DFT results

## TiO2 [Fd-3m], -2.4% biaxial strain in the (001) plane
Buckingham (force field) results
cell volume per atom: 25.3 Å3/atom
expt.: unstrained TiO2 (P42/mnm): volume = 10.41 Å³/atom (diffraction)

## MoNb7N8 [Pmm2], ε_biax = -1.6% in the (010) plane
PBE results
cell volume per atom: 10.4 Å3/atom

## Na6PBi [R-3m], ε_biax = +1.2% in the (0001) plane
PBEsol results
cell volume per atom: 24.7 Å3/atom

## TiMoN [Fdd2]
r2SCAN results
cell volume per atom: 12.0 Å3/atom

## CdCaBr4 [P2/m]
r2SCAN+D4 results
cell volume per atom: 31.0 Å3/atom

## Ta3LaPb3O12 [R3m]
SevenNet-0 (machine-learned potential) results
cell volume per atom: 13.6 Å3/atom

## HgMg3F8 [Pmmm]
LDA results
cell volume per atom: 12.3 Å3/atom

## VCu2N2Br [P-6m2]
SevenNet-l3i5 (machine-learned potential) results
cell volume per atom: 12.1 Å3/atom

## SnSSe [R3m]
PBE+D3(BJ) results
cell volume per atom: 22.6 Å3/atom

## NiPdCuFe [Pmm2]
MACE-MPA-0 (machine-learned potential) results
cell volume per atom: 12.8 Å3/atom

## Sr2H3I [P-3m1], uniaxial strain ∥ [1-100]: +2%
PBE results
cell volume per atom: 20.3 Å3/atom

## α-GaN, ε_biax = +1.5% in the (0001) plane
PET-OMat-S (machine-learned potential) results
cell volume per atom: 12.0 Å3/atom
expt.: unstrained GaN (P63mc): volume = 11.52 Å³/atom (diffraction)

## Ge8SSe5Te2 [Pm]
rev-vdW-DF2 results
cell volume per atom: 24.4 Å3/atom

## 2H-SnS2 [P-3m1], -2.4% biaxial strain in the (0001) plane
PBE+D3(BJ) results
cell volume per atom: 21.9 Å3/atom

## 3R-MoSe2, ε_biax = +0.5% in the (0001) plane
rev-vdW-DF2 results
cell volume per atom: 20.6 Å3/atom

## LaSrRbTeO6 [F-43m], ε_biax = +1.6% in the (111) plane
PBE results
remark: doubtful: the cells may differ in a second way, such as a distortion that only some of them made, so their differences needn't come from the stated change
cell volume per atom: 16.3 Å3/atom